First-principles data

PBEsol, at 300 K with vibrations, on the crystal relaxed again in that gives B1 rubidium bromide a volume of 41.6 Å³/atom. Experiment gives RbBr (Fm-3m) a volume of 40.65 Å³/atom (diffraction).
r²SCAN+D3 predicts that monoclinic EuK₂SiSe₅ in P2₁/c has a volume of 27.8 Å³/atom. Experiment gives EuK2SiSe5 (P21/c) a volume of 28.44 Å³/atom (171 K, diffraction).
HSE06 hybrid DFT predicts that rock salt lanthanum monosulfide in Fm-3m has a volume of 25.1 Å³/atom. When it is measured, the volume is 24.24 Å³/atom (diffraction).
r2SCAN meta-GGA gives α-GeTe in R3m a volume of 28.0 Å³/atom. Experiment gives GeTe (Fm-3m) a volume of 27.16 Å³/atom (diffraction).
SCAN predicts that orthorhombic chromium hexacarbonyl in Pnma has a volume of 15.1 Å³/atom. When it is measured, the volume is 15.90 Å³/atom (diffraction).
r²SCAN+D4 gives EuGa2Se4 in Fddd a volume of 26.0 Å³/atom. As measured, it has a volume of 26.18 Å³/atom (diffraction).
PBE+D3 gives orthorhombic copper germanate a volume of 12.3 Å³/atom. Experimentally, it has a volume of 11.98 Å³/atom (diffraction).
PET-OMat (a learned potential that was trained on PBE), at its own relaxed structure and not DFT's gives FeB-type lanthanum monosilicide in Pnma a volume of 25.6 Å³/atom. Experiment gives it a volume of 25.16 Å³/atom (diffraction).
r²SCAN-L predicts that trigonal dichromium nitride in P-31m has a volume of 10.1 Å³/atom. Measurements on Cr2N (P-31m) find a volume of 9.97 Å³/atom (diffraction).
r²SCAN+D4 predicts that orthorhombic BeSiN2 in Pna21 has a volume of 8.3 Å³/atom. Experiment gives BeSiN2 (Pna21) a volume of 8.36 Å³/atom (diffraction).
PBE+D3 predicts that monoclinic In₂Li₂GeSe₆ in Cc has a volume of 25.1 Å³/atom. Measurements on it find a volume of 25.68 Å³/atom (296 K, diffraction).
BEEF-vdW predicts that wurtz-stannite CdCu₂SiS₄ has a volume of 20.0 Å³/atom. When CdCu2SiS4 (Pmn21) is measured, the volume is 19.24 Å³/atom (diffraction).
r²SCAN0 predicts that livingstonite (HgSb₄S₈) has a volume of 26.3 Å³/atom. In the lab, it shows a volume of 24.64 Å³/atom (diffraction).
PET-MAD (a learned potential that was trained on r²SCAN), at its own relaxed structure and not DFT's gives antifluorite Rb2O in Fm-3m a volume of 25.7 Å³/atom. In the lab, it shows a volume of 25.52 Å³/atom (diffraction).
DFT-LDA gives AlB2-type thorium disilicide a volume of 19.6 Å³/atom. In the lab, it shows a volume of 20.38 Å³/atom (diffraction).
RPBE gives cubic copper nitride in Pm-3m a volume of 14.5 Å³/atom. In the lab, it shows a volume of 13.87 Å³/atom (diffraction).